First-principles data

Ag4V2O7 (Pbca), on the r2SCAN structure by DFT-HSE06 -> calculated minimum direct band gap 2.74 eV
empressite (AgTe), on the r2SCAN+rVV10 structure by r2SCANh -> calculated Eg 0.94 eV [experiment: band gap = 0.73 eV (orthorhombic)]
rock-salt EuSe by DFT-PBE -> magnetic moment per atom 3.49 μB/atom [experiment: saturation moment per atom = 3.5 μB]
cubic KZnF3, on the r2SCAN structure by r2SCAN with independent particles and HSE06's gap -> ε_inf 2.19 [experiment: electronic permittivity = 2.17 (single crystal, infrared reflectivity at room temperature)]
D88 Zr5Si3 by DFT-PBEsol -> formation energy from the elements -0.89 eV per atom [experiment: formation enthalpy = -146.7 kcal/mol (298 K)]
B2 YMg (Pm-3m) by vdW-DF2 -> second-order elastic constant C33 50.4 GPa, second-order elastic constant C44 35.5 GPa, second-order elastic constant C66 35.5 GPa [experiment: C44 = 39 GPa]
hexagonal PtPb by DFT-PBEsol -> cell parameter a 4.298 Å, unit cell dimension c 5.475 Å [experiment: a = 4.25, c = 5.46 Å (NiAs type (B8))]
GdScS3 (Pnma) by BEEF-vdW -> calculated Eg 1.08 eV [experiment: band gap = 2.1 eV (optical band gap)]
Ba2HgS5 (Pnma) by DFT-PBE -> average volume per atom 28.6 A^3/atom [experiment: volume = 27.67 Å³/atom (293 K, diffraction)]
2H-MoSe2 by OFR2 -> cell parameter a 3.294 Å, unit cell dimension c 13.275 Å [experiment: a = 3.289, c = 12.96 Å (2H hexagonal, single crystal, single-crystal XRD)]
Nb2CAs MAX phase by PBE+D3 -> B0 222 GPa [experiment: bulk modulus = 224 GPa (MAX phase)]
hexagonal MnPtGa (P6_3/mmc) by DFT-HSE06 -> spin moment of manganese 4.31 μB
SbSeI (Pnma) by r2SCAN+D4 (remark: the highest polar mode's) -> TO(Γ) frequency 221 1/cm
scheelite-type PbWO4 (I4_1/a) by B3LYP -> calculated minimum direct band gap 5.14 eV [experiment: band gap = 3.9 eV (scheelite)]
GdB6 (Pm-3m) by revPBE+D3 -> isotropic shear modulus 102 GPa, polycrystalline Young's modulus E 257 GPa, isotropic transverse contraction ratio 0.257, second-order elastic constant C11 489 GPa, second-order elastic constant C12 19.2 GPa, second-order elastic constant C13 19.2 GPa [experiment: Young's modulus = 209 GPa (polycrystal, 96.7% dense), C11 = 467 GPa (single crystal, 200 K, ultrasonic), C12 = 51 GPa (single crystal, 200 K, ultrasonic)]
tetragonal WB by DFT-PBEsol -> B0 362 GPa [experiment: bulk modulus = 381 GPa (powder, radial X-ray diffraction in a diamond anvil cell to 36 GPa)]